First-principles data

GeSe in No. 166 by r2SCAN+rVV10 => unit cell dimension a 3.757 angstrom, c 23.25 angstrom, D_calc 5.314 g/cm³, average nearest-neighbor distance ⟨d_NN⟩ 2.547 angstrom, average spacing between neighboring layers 3.876 angstrom [observed: GeSe (orthorhombic, Pnma): density = 5.6 g/cm³ (298 K)]
Hf3Pb in Pm-3m by DFT (r2SCAN) => unit cell dimension a 4.456 angstrom, D_calc 13.94 g/cm³, average nearest-neighbor distance ⟨d_NN⟩ 3.151 angstrom, average distance from Hf to its 12 nearest neighbors 3.151 angstrom
CaMgGe (calcium magnesium germanide) in No. 129, (100) slab, 13.1 Å film by DFT (LDA) (remark: doubtful: it includes the strain energy of another functional's geometry) => surface energy σ 0.94 J/m2
RuRh2Pd in P4/mmm, (110) surface, 7.6 Å film by DFT (r2SCAN) => average nearest-neighbor distance ⟨d_NN⟩ 2.584 angstrom, geometric slab thickness excluding atomic radii 5.806 angstrom, shortest interatomic distance d_min 2.529 angstrom
NbSe₂Cl₂ in No. 2, two-dimensional crystal, 2 layers by r2SCAN+D3(BJ) => conduction band minimum below the vacuum level 4.13 eV
alpha-Ga2O3 in R-3c, (11-20) surface, 5.0 Å film by DFT (r2SCAN) => valence band maximum below the vacuum level 7.19 eV
Rh2CoSn in I4/mmm, (100) surface, 6.0 Å film by DFT (LDA) => DOS within ~0.2 eV of E_F 1.507 states/eV per atom, degree of spin polarisation around E_F -55.22 %, largest atomic spin magnetic moment 1.741 Bohr magnetons
Hf₅Te₄ (hafnium telluride) in No. 87, (110) slab, 22.5 Å film by DFT (r2SCAN) => DOS within ~0.2 eV of E_F 0.501 states/eV per atom
(110)-oriented intermetallic AuIn₈ surface in No. 139, 13.9 Å film by hybrid DFT (HSE06) (remark: doubtful: it includes the strain energy of another functional's geometry) => surface energy σ 0.32 J/m2
(010)-oriented intermetallic IrNi₅ surface in No. 38, 3.8 Å film by PET-OMat-S (machine-learned potential) => surface energy σ 2.41 J/m2
MoTe₂ (molybdenum telluride) in No. 187, two-dimensional crystal, 2 layers by HSE12 => conduction band minimum below the vacuum level 3.65 eV [observed: MoTe2 (P63/mmc): electron affinity = 4.14 eV (film, 5.6 nm, UPS valence edge combined with the Tauc gap)]
(100)-oriented intermetallic Hf₂MoZn₂ surface in No. 65, 3.6 Å film by BEEF-vdW => DOS within ~0.2 eV of E_F 1.198 states/eV per atom